Computed values

formula; space group; functional; remark; volume [Å³/atom]; expt.
NiCdS2; P3m1; DFT (LDA); doubtful: it relaxed to a cell whose proportions differ from the given one's by over 8%; 19; -
orthorhombic CaCl2; Pnnm; DFT-r2SCAN; -; 28; volume 28.09 Å³/atom (diffraction)